Simulation summary

1. AlAg [P-6m2, hexagonal], (1,1) superlattice: DFT-LDA compression modulus 116 GPa
2. IrRh2Al3 [P4/mmm, tetragonal]: GGA-PBEsol compression modulus 224 GPa
3. CdHgZn4Se2Te4 [C222, orthorhombic], (1,1) superlattice: r2SCAN meta-GGA average nearest-neighbor distance around Hg (CN = 4) 2.844 Å
4. SrCaAg2As2 [P-3m1, trigonal]: DFT-LDA volume 22.2 Å^3/atom
5. Cs2Zn2AsP [P-6m2, hexagonal], (1,1) superlattice: r2SCAN meta-GGA conduction-band effective mass 0.37 m0
6. fluorite-type tin dioxide: HSE06 hybrid DFT calculated density 7.782 g/cm^3, average distance from each atom to its closest neighbor 2.186 Å, lattice parameter a 5.048 Å, average nearest-neighbor distance around Sn (CN = 8) 2.186 Å; vs experiment: SnO2 (tetragonal, P42/mnm): density = 6.9 g/cm³
7. HfTiCSi [Pm, monoclinic]: GGA-PBEsol volume 13.9 Å^3/atom
8. CrIr3 [Pm-3m, cubic]: DFT-LDA D(E) averaged from about 0.4 eV below to about 0.4 eV above EF 0.785 states/eV per atom, spin polarization near EF 28.18 %, maximum site-projected spin moment 1.242 μB, magnetocrystalline anisotropy energy (positive for an easy axis) 0.000 meV atom⁻¹, magnetocrystalline anisotropy constant K (K > 0 for an easy axis) 0.000 MJ/m³, orbital part of the moment on the most strongly magnetic element 0.036 μB
9. Mg4Ta2Pd3Pt3 [Pmma, orthorhombic], (2,2) superlattice: GGA-PBEsol volume 15.6 Å^3/atom
10. Zr4S5Se2Te [P3m1, trigonal]: r2SCAN+D3(BJ) volume 24.6 Å^3/atom
11. Pt2Ni [I4/mmm, tetragonal]: WC D(E) averaged from about 0.4 eV below to about 0.4 eV above EF 1.441 states/eV per atom, spin polarization near EF -27.76 %, maximum site-projected spin moment 0.782 μB
12. Nb2NiPtGe2 [P2_1/c, monoclinic], (2,2) superlattice: r2SCAN meta-GGA calculated bandgap 0.00 eV
13. TiNb4In [Amm2, orthorhombic]: v2-sregTM D(E) averaged from about 0.4 eV below to about 0.4 eV above EF 1.119 states/eV per atom
14. wolframite-type zinc molybdate: SevenNet-0 (machine-learned potential) volume 11.5 Å^3/atom; vs experiment: ZnMoO4 (P-1): volume = 14.27 Å³/atom (diffraction)
15. USb2O6 [C2/m, monoclinic]: HSE06+D3(BJ) hole conductivity effective mass (directional harmonic mean) 0.757 m0
16. Ti2Tc2NiPdAl2 [P-4m2, tetragonal], (2,2) superlattice: GGA-PBEsol (remark: doubtful: the average over energy may be far from the value at the Fermi level itself, and can even change the other way) D(E) averaged from about 0.4 eV below to about 0.4 eV above EF 0.365 states/eV per atom
17. Zn4S2TeSe [I-4, tetragonal], (1,1) superlattice: GGA-PBEsol hole conductivity effective mass (directional harmonic mean) 0.305 m0
18. Ca2PtRhSi2 [P2_1/m, monoclinic], (2,2) superlattice: r2SCAN meta-GGA average nearest-neighbor distance around Rh (CN = 4) 2.429 Å, average nearest-neighbor distance around Pt (CN = 4) 2.489 Å
19. TmPdSb [F-43m, cubic]: MACE-MPA-0 (machine-learned potential) volume 23.3 Å^3/atom
20. CdBr2 (cadmium bromide), sheet, bilayer, 0° twist, Br over deeper-lying Br: r2SCAN+D3(BJ) bilayer binding energy 0.186 J m⁻²
21. Am2O2BrCl [P2_1/m, monoclinic], (2,2) superlattice: r2SCAN meta-GGA volume 19.5 Å^3/atom
22. rock salt zinc sulfide [Fm-3m, cubic]: HSE03 calculated bandgap 0.52 eV; vs experiment: ZnS (phase not stated): band gap = 3.68 eV (300 K)
23. AgAu [Pmma, orthorhombic], (1,1) superlattice: r2SCAN meta-GGA calculated density 14.53 g/cm^3, average distance from each atom to its closest neighbor 2.851 Å, lattice parameter a 4.814 Å, unit-cell parameter b 2.851 Å, c-axis lattice parameter 5.077 Å, average nearest-neighbor distance around Ag (CN = 12) 2.909 Å
24. Pd4Si [Cmmm, orthorhombic]: r2SCAN meta-GGA volume 15.2 Å^3/atom
25. Mg3Cd3S2Te4 [Cm, monoclinic]: revTPSS (remark: doubtful: it includes the strain energy of another functional's geometry) enthalpy of formation -0.76 eV atom⁻¹
26. ZrSnS2TeSe [Pc, monoclinic], (2,2) superlattice: GGA-PBEsol average nearest-neighbor distance around Se (CN = 3) 2.718 Å, average nearest-neighbor distance around Te (CN = 3) 2.945 Å
27. orthorhombic palladium monosilicide: AM05 D(E) averaged from about 0.4 eV below to about 0.4 eV above EF 0.275 states/eV per atom
28. HfVNi2Ge2 [Pmm2], 1 + 1 superlattice: r2SCAN meta-GGA volume 14.4 Å^3/atom
29. 1T-zirconium ditelluride [P-3m1, trigonal]: r2SCAN+D3(BJ) volume 30.7 Å^3/atom
30. TaZn3 [P-6m2, hexagonal]: mBEEF D(E) averaged from about 0.4 eV below to about 0.4 eV above EF 0.504 states/eV per atom
31. RhZn2Ga [P2_1/m, monoclinic]: OFR2 (remark: doubtful: it includes the strain energy of another functional's geometry) enthalpy of formation -0.34 eV atom⁻¹
32. LiBSe2 [I-42d, tetragonal]: r2SCAN meta-GGA median energy of optical transitions 6.385 eV